| Formula | Space group | Case | experimental value | Method | Remark | Cell volume per atom [Å³/atom] |
|---|---|---|---|---|---|---|
| Al7Cu6Co | P2/m, monoclinic | under biaxial strain of +1.5% in the (001) plane | - | DFT (r2SCAN) | - | 12.8 |
| AlGaIr4Co2 | P4/mmm, tetragonal | - | - | DFT (LDA) | - | 12.8 |
| InAl3N3Sb | Cm | - | - | HISS | - | 16.1 |
| Tl2ScYSe4 | P-1, triclinic | ordered variant in P2/m | - | DFT (r2SCAN) | - | 27.7 |
| Hf9Mg2CaN3 | P-3m1, trigonal | - | - | DFT (r2SCAN) | - | 18.1 |
| ZrLa2MgO6 | R-3, rhombohedral | under biaxial strain of +1% in the (0001) plane | - | DFT (PBEsol) | - | 13.1 |
| ScGaN2 | P3m1 | - | - | DFT (LDA) | - | 12.5 |
| IrBaGe | P4/nmm, tetragonal | - | - | hybrid DFT (HSE06) | - | 29.1 |
| CdAuP | P63/mmc | - | - | BLYP | - | 22.6 |
| Sn4SiGe3 | R3m, rhombohedral | [0001] axis strained uniaxially by +0.75% | - | DFT (r2SCAN) | - | 28.6 |
| Ta2O5 | C2/m, monoclinic | under biaxial strain of -0.75% in the (010) plane | unstrained Ta2O5 (Pmmm): volume 12.73 Å³/atom (diffraction) | SevenNet-l3i5 (machine-learned potential) | - | 18.4 |
| Co4Mn3Ge | P4/mmm, tetragonal | - | - | SevenNet-l3i5 (machine-learned potential) | doubtful: it relaxed to a cell whose proportions differ from the given one's by over 8% | 11.6 |
| B2S2O9 | C2, monoclinic | - | - | rev-vdW-DF2 | - | 10.7 |
| GaMgSiN3 | Cc, monoclinic | - | - | DFT (r2SCAN) | - | 10.9 |
| InCa2 | I4/mmm, tetragonal | - | InCa2 (Pnma): volume 32.53 Å³/atom (diffraction) | DFT (r2SCAN) | - | 33.3 |
| AuPd4Tb | F-43m, cubic | - | - | SevenNet-0 (machine-learned potential) | - | 17.9 |
| NbTa3Cs4O12 | Im-3m, cubic | - | - | hybrid DFT (HSE06) | - | 13.8 |
| Ga2Pt4TaSc | P-6m2, hexagonal | - | - | PET-OMat-S (machine-learned potential) | - | 17.1 |
| GeSnSTe | P4/mmm, tetragonal | external pressure of 4 GPa | - | MACE-MPA-0 (machine-learned potential) | - | 24.8 |
| Fe3Al | I4/mmm | -3% biaxial strain in the (001) plane | - | SevenNet-l3i5 (machine-learned potential) | - | 12.0 |
| GaW3Ta2 | Cmmm, orthorhombic | - | - | DFT (r2SCAN) | - | 16.3 |
| Ga2Al4P3As3 | Pm | -0.5% biaxial strain in the (001) plane | - | GFN1-xTB (tight binding) | - | 21.8 |
| CaSbTe3 | R-3, rhombohedral | - | - | r2SCAN+D3(BJ) | - | 36.4 |
| NaF5 | I41/amd, tetragonal | external pressure of 10 GPa | - | MACE-MPA-0 (machine-learned potential) | - | 11.7 |